Simulation summary

Within optB88-vdW, Pb<sub>2</sub>GeSn (space group Pmm2) (pressurized to 4.5 GPa) is found to have a volume of 33.0 Å³/atom.

Within PET-OMat-S (machine-learned potential), ScPtNiSn (space group F-43m) is found to have a volume of 16.8 Å³/atom.

ScSbSe (space group I4/mmm) was studied in DFT-LDA, where its volume equals 21.9 Å³/atom.

Within OFR2, Sn<sub>2</sub>LaBaO<sub>6</sub> (space group Fm-3m) is found to have a volume of 14.5 Å³/atom.

Ga<sub>4</sub>P<sub>2</sub>AsSb (space group I-4) was studied in DFT (PBEsol), where its volume equals 22.6 Å³/atom.

Within DFT (r2SCAN), C54 niobium disilicide is found to have a volume of 14.7 Å³/atom. In experiments on NbSi2 (P6222), the volume is 14.60 Å³/atom (diffraction).

VAu (space group P4/mmm) was studied in DFT (PBEsol), where its volume equals 14.9 Å³/atom.

Al<sub>2</sub>ScYN<sub>4</sub> (space group P4/mmm) was studied in PET-OMat-S (machine-learned potential), where its volume equals 11.2 Å³/atom.

Within PET-OMAD-S (machine-learned potential), Ti<sub>3</sub>Al (trititanium aluminide) (space group P6<sub>3</sub>/mmc) is found to have a volume of 16.1 Å³/atom. Experiment gives it a volume of 16.72 Å³/atom (300 K, diffraction).

Within DFT (PBEsol), Bi<sub>2</sub>Sc<sub>4</sub>AsTe (space group Cmmm) is found to have a volume of 24.2 Å³/atom.

SnCu<sub>4</sub>Mg (space group F-43m) was studied in DFT (r2SCAN), where its volume equals 14.2 Å³/atom.

Mo<sub>2</sub>W<sub>2</sub>Si<sub>7</sub>Ge (space group I4mm) was studied in PET-MAD-S 1.6 (machine-learned potential), where its volume equals 13.5 Å³/atom.

Within DFT (PBEsol), SnSc<sub>2</sub>S<sub>4</sub> (space group C2/m) is found to have a volume of 22.8 Å³/atom.

SnLi<sub>2</sub>K<sub>2</sub>Te<sub>4</sub> (space group Fmm2) was studied in MACE-MPA-0+D3(BJ) (machine-learned potential), where its volume equals 30.9 Å³/atom.

MoW<sub>3</sub> (space group R-3m) was studied in DFT (r2SCAN), where its volume equals 15.8 Å³/atom.

MgHg2ZnTe4 (space group Pmm2) was studied in MACE-MPA-0 (machine-learned potential), where its volume equals 34.6 Å³/atom.